Crystal  Symmetry  Case  Method  Volume [Å³/atom]  observed
NbRhP  Pnma  -  r2SCAN  14.2  -
GeO5Pb3  P21  -  r2SCAN  17.3  volume 16.69 Å³/atom (diffraction)
Sr3Pd4In4  Immm  -  r2SCAN  23.9  -
BeHfTe  Cmcm  -  r2SCAN  20.7  -
Ba3CF7O3Sc  Cmcm  -  r2SCAN+rVV10  15.1  volume 15.43 Å³/atom (diffraction)
thorium tungsten silicide (ThWSi2)  Pnma  -  LDA  18.4  -
zirconium tungsten nitride (Zr3WN6)  Cmc21  -  r2SCAN+rVV10  12.4  -
CaGe7P10  P1  -  r2SCAN  21.8  -
CdAu2SiO4  I-4  -  HSE06  13.7  -
HN8Ti8  F-43m  NSP calculation  r2SCAN  9.1  -
BN3Zr4  Pm-3m  -  r2SCAN  12.6  -
Cd2Cl3Te  P21/c  -  r2SCAN+D4  28.5  -
Tm10S19  P42/n  -  r2SCAN+rVV10  19.2  -
copper zinc aluminum oxide (CuZn2AlO4)  Fmm2  NSP calculation  r2SCAN  11.4  -
AgAl3Sb2Te2  P-4m2  -  r2SCAN  30.1  -
CrFe4LaO15Sr4  Cm  -  r2SCAN  11.3  -